Calculations on BeZn2SSe2 in #156 with r²SCAN yield a cell volume per atom of 20 Å³ per atom.
Calculations on NiPtCo2Al8 in #89 with GGA-PBE yield a cell volume per atom of 15 Å³ per atom.
With PET-OMAD-S (machine-learned potential), we obtain for NbW2Si6 in #69 a cell volume per atom of 14 Å³ per atom.
With GGA-PBE, we obtain for ordered Cd0.25Hg0.75S in #215 a cell volume per atom of 26 Å³ per atom.
Calculations on ordered Sc0.5In0.125Ga0.25Al0.125N in #8 with PET-MAD-S 1.6+D3(BJ) (machine-learned potential) yield a cell volume per atom of 10 Å³ per atom.
In the lab, YB2 (P6/mmm) shows a volume of 11.98 Å³/atom (diffraction). With GGA-PBE, we obtain for AlB2-type YB2 in P6/mmm a cell volume per atom of 12 Å³ per atom.
Calculations on wolframite-type ScTaO4 in P2/c with r2SCAN+D3(BJ) yield a cell volume per atom of 12 Å³ per atom.
Calculations on Ru2Al3 in #139 with DFT-LDA yield a cell volume per atom of 13 Å³ per atom.
With MACE-MPA-0 (machine-learned potential), we obtain for TiSnO4 in #186 a cell volume per atom of 27 Å³ per atom.
Calculations on ordered Ba0.5Ca0.5ZrO3 in #44 with rigid-ion Morse (force field) yield a cell volume per atom of 14 Å³ per atom.
With MACE-MPA-0 (machine-learned potential), we obtain for Ga2AlN3 in #156 a cell volume per atom of 11 Å³ per atom.
Calculations on Nb2Se8I in #97 with GGA-PBEsol yield a cell volume per atom of 26 Å³ per atom.
With GGA-PBEsol, we obtain for Ca4F6BrCl in #6 a cell volume per atom of 17 Å³ per atom.
Calculations on ordered In0.75Ga0.25As in #215 with PBE+D3(BJ) yield a cell volume per atom of 28 Å³ per atom.
Calculations on Ti5Al in #189 with EAM (force field) yield a cell volume per atom of 17 Å³ per atom.
With GGA-PBEsol, we obtain for ordered W0.5Mo0.5O2 in #65 a cell volume per atom of 11 Å³ per atom.
Calculations on NaAg3I4 in #215 with GGA-PBEsol yield a cell volume per atom of 36 Å³ per atom.
With DFT-LDA, we obtain for zinc-blende GaSb in F-43m a cell volume per atom of 28 Å³ per atom.
With RPBE, we obtain for ordered Hf0.5Zr0.5SiS in #74 a cell volume per atom of 17 Å³ per atom.
With PET-MAD-S 1.6 (machine-learned potential), we obtain for ordered Cd0.25Mg0.75Se0.25S0.75 in #25 a cell volume per atom of 24 Å³ per atom.
With PET-MAD-S 1.6 (machine-learned potential), we obtain for Ti2Ru2IrRhAl2 in I4mm a cell volume per atom of 14 Å³ per atom.
Calculations on ordered In0.5Ga0.25Al0.25N in #6 with PET-OMAD-S (machine-learned potential) yield a cell volume per atom of 13 Å³ per atom.
Calculations on ordered Sn0.25Ge0.75O2 in #47 with MACE-MPA-0 (machine-learned potential) yield a cell volume per atom of 10 Å³ per atom.
Calculations on ordered Mg0.8Zn0.2O in #71 with GGA-PBEsol yield a cell volume per atom of 9 Å³ per atom.